Calculated properties

According to DFT-PBE, Ho2Ni15Ge2 in R-3m has a cell volume per atom of 12.8 Å³/atom.
At the DFT-PBE level, FeTeSe in Pmn21 shows a cell volume per atom of 19.5 Å³/atom.
According to PBE+D3(BJ), wurtzite indium antimonide has a cell volume per atom of 35.1 Å³/atom. In experiments on InSb (F-43m), the volume is 33.85 Å³/atom (diffraction).
At the WC level, PbCdSe2 in Pmn2_1 shows a cell volume per atom of 26.2 Å³/atom.
At the DFT-PBEsol level, Pb5C3Ge2 in R3m shows a cell volume per atom of 22.7 Å³/atom.
According to MEAM (force field), Co7Pd3 in P3m1 has a cell volume per atom of 12.3 Å³/atom.
According to DFT-PBE, PrAuPb in P63/mmc has a cell volume per atom of 26.8 Å³/atom.
At the DFT-PBEsol level, AlTiO3 in P3m1 (4.5 GPa) shows a cell volume per atom of 10.2 Å³/atom.
At the DFT-PBEsol level, AlTaN2O in C2/m (+0.8% biaxial strain in the (001) plane) shows a cell volume per atom of 11.9 Å³/atom.
According to DFT-PBE, Zr3Si3N8 in P-6 (biaxially strained by +1.6% in the (0001) plane) has a cell volume per atom of 14.2 Å³/atom.
At the PET-OMAD-S (machine-learned potential) level, Pt3NiAl4 in R3 shows a cell volume per atom of 13.9 Å³/atom.
According to SevenNet-0 (machine-learned potential), rhodium has a cell volume per atom of 14.3 Å³/atom. As measured, it has a volume of 13.75 Å³/atom (diffraction).
At the rev-vdW-DF2 level, PtPdTe2S2 in Pm (biaxially strained by -0.8% in the (001) plane) shows a cell volume per atom of 20.5 Å³/atom.
According to PET-OMat-S (machine-learned potential), TiNbMo2 in Imm2 (uniaxial strain ∥ [100]: +0.8%) has a cell volume per atom of 16.5 Å³/atom.
At the PET-MAD-S 1.6 (machine-learned potential) level, BaMgF2Br2 in Cm shows a cell volume per atom of 23.5 Å³/atom.
According to DFT-PBEsol, GaBPAs in P3m1 (-0.8% biaxial strain in the (0001) plane) has a cell volume per atom of 16.4 Å³/atom.